First-principles data

crystal  space group  system  functional  remark  result  observed
Sn2PbBaF8  -  isolated sheet  HSE03  -  electron affinity (EA) 1.5 eV  -
Al3Li  I4/mmm, No. 139  (100)-oriented surface, 10.1 Å thick film  PBE  -  electron work function 4.0 eV  -
zinc-blende GaP  F-43m, No. 216  (110)-oriented surface, 3.8 Å thick film  PBE+D3(BJ)  -  ionization energy 5.5 eV  ionisation energy = 5.98 eV (single crystal, (110) face, 1x1 surface)
Al2CTe  R3m, No. 160  (11-20)-oriented surface, 7.3 Å thick film  WC  -  ionization energy 4.5 eV  -
InAgAu3  P3m1, No. 156  -  PBE+D3(BJ)  -  computed energy band gap 0.0 eV  -
CdBiO2Br  P21/m  (010) surface, 6.3 Å film  HSE06  -  electron affinity (EA) 2.6 eV  -
β-GaS  P63/mmc  sheet, 1 layer  r2SCAN+D3(BJ)  -  ΔH_f -0.8 eV/atom  -
Ni3Pt  C2/m, No. 12  -  PBE  -  volume per atom 12 Å3/atom  -
ZnHg2Cd5Se8  P1, No. 1  neutral V_Se center (site 2 of 8), 32-site supercell  HSE06  -  computed widest gap in the density of states around E_F 1.797 eV; computed E_LUMO − E_HOMO 1.797 eV  -
AlGaNP  P3m1, No. 156  (11-20)-oriented surface, 5.3 Å thick film  HSE06  -  computed energy band gap 1.9 eV  -
ordered AlP0.5As0.5  Pmc21, No. 26  -  PBE  -  mean electronic dielectric constant ε_∞ 8.837; direction-averaged n(0) 2.973  -
Zn2MgSi2GeP6  Cm, No. 8  -  PBEsol  doubtful: the average over energy may be far from the value at the Fermi level itself, and can even change the other way  near-Fermi-level density of states (DOS, window half-width ≈ 0.4 eV) 0.230 states/eV per atom  -
SrCaTe2  P4/mmm  (110) surface, 19.4 Å film  r2SCAN  -  electron affinity (EA) 2.6 eV  -
TaPb2FeO6  Fm-3m, No. 225  -  PBE  -  ΔH_f -1.7 eV/atom  -
MoWS3Se  Cm, No. 8  isolated sheet, 3-layer stack  vdW-DF-cx  doubtful  electron affinity (EA) 5.1 eV  -
InBiSe3  -  isolated sheet, -0.8% in-plane biaxial strain  LDA  doubtful  ionization energy 6.3 eV  -
HfTiS2Se2  Cm  sheet, 1 layer  LDA  doubtful: it includes the strain energy of another functional's geometry  ΔH_f -1.4 eV/atom  -
Hg3Cd2SeTe4  Imm2, No. 44  -  PBE  -  bulk modulus K 35 GPa  -
ordered RuGe0.5Si0.5  P4/mmm, No. 123  Al_Ge center, site fraction 1/8  r2SCAN  doubtful: it includes the strain energy of another functional's geometry  energy of substitution -1.6 eV  -
monoclinic GaAlO3  C2/m  -  LDA  -  computed minimum vertical band gap 3.522 eV  GaAlO3 (alloy, R-3c): band gap = 6.45 eV (film, XPS energy-loss onset)
InGa2Sb2Bi  P3m1, No. 156  (11-20)-oriented surface, 4.5 Å thick film  PBE  -  ionization energy 4.5 eV  -
Ca4Si5Ge3  R3m  -  PET-OMat-S (machine-learned potential)  -  bulk modulus K 54 GPa  -
rock-salt AlAs  Fm-3m, No. 225  -  r2SCAN  -  volume per atom 18 Å3/atom  AlAs (F-43m): volume = 22.67 Å³/atom (diffraction)
Bi4AsTeSe3Br  Cm, No. 8  -  LDA  doubtful: it includes the strain energy of another functional's geometry  mixing enthalpy with respect to C2/m Bi4AsTe4Br and C2/m Bi4AsSe4Br 5.277 meV/atom  -